* trigonal copper hafnium zirconium arsenide Cu6Hf2ZrAs6 in #162: PET-MAD-S 1.6 (machine-learned potential) volume 16.9 Å³/atom
* hexagonal zirconium cobalt arsenide Zr2CoAs2 in #194: DFT (PBEsol) volume 16.9 Å³/atom
* W2CoAg in Pmm2, at 6 GPa: r2SCAN meta-GGA volume 14.3 Å³/atom
* MgTa2O6 in P42/mnm, -3% biaxial strain in the (001) plane: DFT (PBEsol) volume 10.9 Å³/atom; vs experimental value: unstrained MgTa2O6 (P42/mnm): volume = 11.38 Å³/atom (diffraction)
* tetragonal silver cadmium tin telluride Ag2CdSnTe4 in #121: PET-OMat-S (machine-learned potential) volume 34.9 Å³/atom
* LiNbO3-type O3TiZn in #161, +1.2% axial strain in the [0001] direction: DFT (PBEsol) volume 10.3 Å³/atom
* monoclinic H4Li3NaSe4 in #3: DFT (PBEsol) volume 19.0 Å³/atom
* monoclinic tin gallium oxide SnGa4O7 in #7: r2SCAN meta-GGA volume 14.1 Å³/atom
* hexagonal molybdenum nitride MoN in #194: HSE06 hybrid DFT volume 9.8 Å³/atom; vs experimental value: MoN (P63mc): volume = 10.01 Å³/atom (diffraction)
* monoclinic AsCd2Cu3O6 in #12: DFT (PBEsol) volume 12.9 Å³/atom
* NaLiCa2Br6 in R3: r2SCAN meta-GGA volume 29.5 Å³/atom
* SrLa3Mg4 in I41/amd: r2SCAN meta-GGA volume 32.7 Å³/atom
* tetragonal Al2CoCuPt2Ti2 in #115: PET-OMat-S (machine-learned potential) (remark: not the ground state) volume 14.4 Å³/atom
* trigonal Ga4NP3 in #156: DFT (PBEsol) volume 17.8 Å³/atom
* rhombohedral intermetallic RuCu3Al3 in #160: HISS volume 13.6 Å³/atom
* V5WFe4 in P4/mmm: rVV10 volume 12.7 Å³/atom